Calculated properties

formula; symmetry; functional; bulk modulus B_0 [GPa]; measured
ordered Hg₀.₆Zn₀.₄Te; I-4m2, tetragonal; Stillinger-Weber (force field); 46; -
AsPN2F4; Cm; HSE06+D3; 16; -
Pt₅PdYb₂; I4/mmm, tetragonal; PET-OMat-S (machine-learned potential); 167; -
Nb5Al3; I4/mcm; PET-OMAD-S (machine-learned potential); 143; -
Ca2MgAsSb; Cmc21; PBEsol; 42; -
Ni₅Co₆Fe; Immm, orthorhombic; MEAM (force field); 207; -
CdZn₂BeSeTe₃; Cm, monoclinic; r²SCAN; 51; -
Pd₂CaSrP₂; Pmm2, orthorhombic; HSE06; 82; -
AlCuPd₂; Pmmm, orthorhombic; HSEsol; 178; -
Zn₃Pt₃PdMn; Pmmm, orthorhombic; PBEsol; 191; -
Al₃Co₄Fe; P4/mmm, tetragonal; r²SCAN; 191; -
Sc₄As₃Se; Pm-3m, cubic; MACE-MPA-0 (machine-learned potential); 84; -
Al₄Rh₆WMo; I4/mmm, tetragonal; r²SCAN; 244; -
FeB; Cmcm; PBEsol; 304; FeB (Pnma): bulk modulus = 248 GPa (powder, X-ray diffraction in a diamond anvil cell to 24 GPa)
SnAg₅; C2/m, monoclinic; PBEsol; 108; -
W2TiSiC4; P3m1; PET-MAD-S 1.6 (machine-learned potential); 204; -